First-principles data

Ba2 Hf5 O18 Ra4 Ti1 [P-3m1]
functional: DFT (r2SCAN)
calculated band gap: 3.15 eV

As3 Ga3 Ge1 [R3]
functional: DFT (r2SCAN)
calculated band gap: 0.70 eV

RuC2O2F2 [Cmce]
functional: optB86b-vdW
calculated band gap: 1.18 eV

Ba1 Rb1 Sb1 [Pnma]
functional: hybrid DFT (HSE06)
calculated band gap: 1.72 eV

O2 Tl1 Y1 [R-3m]
functional: hybrid DFT (HSE06)
calculated band gap: 2.29 eV

Cs8 F30 H2 Hf5 O2 [P-1]
functional: r2SCAN+rVV10
calculated band gap: 4.80 eV

LiAsSe2 [Cc]
functional: hybrid DFT (HSE06)
calculated band gap: 1.12 eV
experiment: band gap 1.11 eV (powder)

In4Te7Se3 [Pm]
functional: G0W0 with spin-orbit coupling
calculated band gap: 1.65 eV

Ag1 F3 Pb1 [Pnma]
functional: hybrid DFT (HSE06)
calculated band gap: 3.73 eV

Be4WO7 [F-43m]
functional: hybrid DFT (HSE06)
calculated band gap: 4.06 eV

B1 C2 F13 O1 Se1 [P1]
functional: DD-r2SCANH with spin-orbit coupling
calculated band gap: 10.63 eV

rock-salt PbTe [Fm-3m]
functional: HSE06+D3
calculated band gap: 1.02 eV
experiment: band gap 0.3 eV (298 K)

Sb1 Si1 Te3 [P-31c]
functional: HSE06+D3
calculated band gap: 0.71 eV
experiment: Sb1 Si1 Te3 (R-3): band gap 0.6 eV (powder, optical absorption edge)

B1 Ba3 N3 [Pmma]
functional: DFT (r2SCAN)
calculated band gap: 1.21 eV

Nb1 Se3 Tl1 [Cmc21]
functional: hybrid DFT (HSE06)
calculated band gap: 0.44 eV

As2 Cs1 In1 Zn1 [Pnma]
functional: HSE06+D3
calculated band gap: 0.81 eV

As1 O4 Tl3 [P63]
functional: hybrid DFT (HSE06)
calculated band gap: 3.38 eV

CuAsSe2 [Pnma]
functional: hybrid DFT (HSE06)
calculated band gap: 0.92 eV

CdGeS [Pmn21]
functional: hybrid DFT (HSE06)
calculated band gap: 1.05 eV

B1 Cu2 In1 Se4 [I-4]
functional: DFT (r2SCAN)
calculated band gap: 0.97 eV

Lu6 O12 W1 [R-3]
functional: hybrid DFT (HSE06)
calculated band gap: 4.50 eV

ZnMoN2 [P63mc]
functional: r2SCAN+rVV10
calculated band gap: 0.07 eV

Pt2 S1 Se1 [P-4m2]
functional: G0W0 with spin-orbit coupling
calculated band gap: 1.08 eV

Ba2PbInO6 [Fm-3m]
functional: r2SCAN+rVV10
calculated band gap: 0.00 eV

In2 Li2 Nb1 Rh2 Ta1 [I-42d]
functional: HSEsol
calculated band gap: 1.30 eV

Li2NiGeO4 [P4122]
functional: DFT (r2SCAN)
calculated band gap: 3.18 eV

Al3 Li1 Sb2 Te2 [P-4m2]
functional: hybrid DFT (HSE06)
calculated band gap: 2.01 eV

Ba2 O7 Ta2 [Cmcm]
functional: hybrid DFT (HSE06)
calculated band gap: 4.50 eV

In2 S3 [P3112]
functional: hybrid DFT (HSE06)
calculated band gap: 1.76 eV
experiment: In2 S3 (β, I41/amd): band gap 2.0 eV

In4 Mg1 P4 Te1 [R3m]
functional: r2SCAN+rVV10
calculated band gap: 0.87 eV

Au1 S1 Tl1 [C2/m]
functional: hybrid DFT (HSE06)
calculated band gap: 1.15 eV

Ac1 K1 Te2 [P63/mmc]
functional: hybrid DFT (HSE06)
calculated band gap: 2.44 eV